First-principles data

Formula; Symmetry; System; observed; Method; Remark; Result
Al2PSb; R3m; at 8 GPa; -; PBE+D3(BJ); -; frequency of the lowest Γ-point optical mode (negative values denote imaginary frequencies) 47.76 cm⁻¹
Y2InGaO6; P-6m2; +3% biaxial strain in the (0001) plane; -; PET-OMAD-S (machine-learned potential); -; average volume per atom 14 Å³ per atom
Ni4AuCuSn2; Amm2; -1% uniaxial strain along [100]; -; PBEsol; -; "lattice parameter along the a axis 4.262 angstrom; b 5.694 angstrom; c-axis length 8.956 angstrom; mass density 11.20 g/cm^3; nearest-neighbor distance averaged over all atoms 2.562 angstrom; shortest Cu–X distance (X in the first shell) 2.547 angstrom"
Sc2Ge2Se2S3; P3m1; +0.5% biaxial strain in the (0001) plane; -; LDA; -; "E(ε) − E(0) 0.428 meV/atom; average in-plane normal stress (+ tensile, − compressive) 0.669 GPa"
Hf4Ni7Ge6; Im-3m; -0.8% uniaxial strain along [001]; -; r2SCAN; -; "mass density 10.79 g/cm^3; nearest-neighbor distance averaged over all atoms 2.511 angstrom; shortest Ge–X distance (X in the first shell) 2.425 angstrom; largest Ge–ligand distance in the first coordination shell 2.480 angstrom; avg. transverse strain ε_T 0.282 %"
galena (lead sulfide); Fm-3m; -; electron mass = 0.16 m_e (halite); GLLB-SC; -; average electron effective mass 0.20 mₑ
YZn; R-3m; -; -; LDA; -; "density of states N(E) averaged over approximately E_F ± 0.2 eV 1.220 states/eV per atom; average v_F 3.320 10⁵ m/s; ΔE relative to the CsCl-type structure 257.8 meV/atom; Hill-averaged shear modulus G_H 19.98 GPa; Young's modulus (Voigt–Reuss–Hill average) 53.12 GPa; polycrystalline Poisson's ratio ν (Hill average) 0.330"
Sc4AlInN6; C2/m; +0.5% uniaxial strain along [010]; -; PBEsol; -; average volume per atom 11 Å³ per atom
CaPbF4; R-3m; -2% biaxial strain in the (0001) plane; -; PET-MAD-S 1.6 (machine-learned potential); -; average volume per atom 15 Å³ per atom
TiTaNbN3; C2; -; -; r2SCAN; -; average volume per atom 10 Å³ per atom
Sn2Ge2Se3Te; P4/mmm; -; -; PET-OMAD-S (machine-learned potential); -; "Hill-averaged shear modulus G_H 23.63 GPa; Young's modulus (Voigt–Reuss–Hill average) 60.77 GPa; elastic tensor component C11 132.5 GPa; elastic tensor component C12 4.91 GPa; elastic tensor component C13 6.76 GPa; elastic tensor component C33 123.9 GPa"
Nb2WCrN4; Amm2; +1% biaxial strain in the (001) plane; -; PET-OMat-S (machine-learned potential); -; average volume per atom 10 Å³ per atom
PtPdAu6; P4/mmm; -2.4% biaxial strain in the (001) plane; -; PBE; doubtful; E(ε) − E(0) 5.881 meV/atom
HS; F-43m; -; -; r2SCAN+rVV10; -; "mass density 2.610 g/cm^3; nearest-neighbor distance averaged over all atoms 1.897 angstrom; lattice parameter along the a axis 4.382 angstrom; shortest H nearest-neighbor distance 1.897 angstrom"
La2FeAlO6; Fm-3m; at 7.5 GPa; -; r2SCAN+rVV10; -; net magnetization 0.5 Bohr magnetons per atom
CaF2; Fm-3m; +1% uniaxial strain along [001]; unstrained CaF2 (Fm-3m): smallest direct gap = 12.1 eV (far-UV reflectance); PBE0@PBE; -; calculated minimum direct band gap 10.21 eV